Formula & Symmetry & Functional & V/N [Å³/atom] & measured \\
\hline
perovskite LaScO3 & - & r2SCAN+D3 & 13 & volume 13.31 Å³/atom (diffraction) \\
rutile IrO2 & - & DFT (r2SCAN) & 11 & volume 10.68 Å³/atom (diffraction) \\
hcp Tm & P63/mmc, no. 194 & MS2 & 29 & volume 30.27 Å³/atom (diffraction) \\
α-Mg2SiO4 & - & DFT (r2SCAN) & 10 & volume 10.34 Å³/atom (296 K, diffraction) \\
magnesite (MgCO3) & - & vdW-DF3-opt2 & 9 & volume 9.32 Å³/atom (diffraction) \\
CrB-type PrNi & - & MACE-MPA-0 (a learned potential that was trained on PBE), at its own relaxed structure and not DFT's & 22 & volume 22.06 Å³/atom (diffraction) \\
rhombohedral BiFeO3 & - & HSEsol & 12 & volume 12.46 Å³/atom (298 K, diffraction) \\
RbPSe6 & Pca21, no. 29 & r2SCAN0 & 31 & volume 28.92 Å³/atom (293 K, diffraction) \\
Cs2ZnGe3Te8 & P212121 & r2SCAN+rVV10 & 36 & volume 35.86 Å³/atom (293 K, diffraction) \\
Bi2ZnB2O7 & Pba2, no. 32 & MS2 & 12 & volume 12.13 Å³/atom (293 K, diffraction) \\
rocksalt LaN & - & BEEF-vdW & 19 & volume 18.30 Å³/atom (diffraction) \\
Ta & Im-3m, no. 229 & PBEsol, at 300 K with vibrations, on the crystal relaxed again in that & 18 & volume 18.06 Å³/atom (diffraction) \\
CsTmZnTe3 & Cmcm & rVV10 & 36 & volume 34.86 Å³/atom (153 K, diffraction) \\
Ba2BiFeS5 & Pnma & HSE06+D3 & 25 & volume 26.52 Å³/atom (293 K, diffraction) \\
CuH & P63mc & revPBE & 8 & volume 8.36 Å³/atom (diffraction) \\
rocksalt UO & - & DFT (r2SCAN) & 14 & volume 14.89 Å³/atom (diffraction) \\